Calculated properties

- cubic zirconium tungstate (P213): HSE06 calculated band gap 5.3 eV [observed: optical gap 4.0 eV (at an unstated temperature)]
- Heusler Co2MnGe: RPBE spin moment of Co 1.02 μB, spin moment of Mn 3.04 μB [observed: ordered moment 0.93 μB (for Co, XMCD), ordered moment 3.25 μB (for Mn, XMCD)]